Computed values

When ThC (C2/m) is calculated with the RPA on the volume (on r²SCAN's orbitals), the RPA atomic volume is 18.87 Å³/atom. Measurements on ThC (Fm-3m) find a volume of 24.46 Å³/atom (diffraction).